Ni3S2 [R32] | DFT-PBE | mean density of states in a window of roughly ±0.2 eV centred on E_F: 0.388 states/eV per atom
B2 TiRu [Pm-3m, no. 221], -0.5% biaxial strain in the (001) plane | DFT-PBE | mean density of states in a window of roughly ±0.2 eV centred on E_F: 0.267 states/eV per atom | mean magnitude of the group velocity on the Fermi surface: 6.483 10⁵ m/s | energy relative to the unstrained structure: 1.036 meV atom⁻¹ | average in-plane stress (tensile positive): -2.311 GPa
wurtzite BP, -2.4% biaxial strain in the (11-20) plane | rSCAN | energy relative to the unstrained structure: 20.78 meV atom⁻¹ | average in-plane stress (tensile positive): -12.33 GPa
VZrTiN3 [I4mm] | SevenNet-0 (machine-learned potential) | lowest zone-center optical phonon frequency (negative if imaginary): 106.0 cm^-1
wurtzite ZnS [P63mc, no. 186], at 10 GPa | PET-OMAD-S (machine-learned potential) | second-order elastic constant C44: 25.59 GPa | Poisson's ratio (Hill): 0.379 | longitudinal acoustic velocity (polycrystalline average): 5.913 km/s | polycrystalline shear wave velocity: 2.614 km/s | Debye temperature (elastic): 339.4 K; vs measured: ZnS (F-43m) at ambient pressure: transverse speed of sound = 2.78 km/s (from the shear modulus and density); ZnS (P63mc) at ambient pressure: C44 = 28.6 GPa, Poisson's ratio = 0.31 (single crystal); ZnS (sphalerite, F-43m) at ambient pressure: longitudinal speed of sound = 5.38 km/s (isotropic polycrystalline average); ZnS (zincblende, F-43m) at ambient pressure: Debye temperature = 315 K
antifluorite Li2S, at 15 GPa | DFT-PBE | volume per atom: 12.3 Å^3/atom; vs measured: Li2S (Fm-3m) at ambient pressure: volume = 15.62 Å³/atom (diffraction)
HfSiC2 [R3m] | HSE06@PBE | calculated direct band gap: 2.111 eV
Zn2SeTe [P-4m2, no. 115], +2% uniaxial strain along [001] | Stillinger-Weber (force field) | volume per atom: 25.8 Å^3/atom